First-principles data

LDA run on RuAl (ruthenium monoaluminide) (Pm-3m), lattice fixed to that of NiAl finished: ν (Hill average) = 0.304, longitudinal wave velocity of the polycrystalline aggregate = 8.179 km/s, transverse acoustic velocity vT in polycrystalline form = 4.341 km/s, θD^el = 641.5 K [measured: unstrained RuAl (Pm-3m): Poisson's ratio 0.28 (polycrystal, experimental column of Table 8)]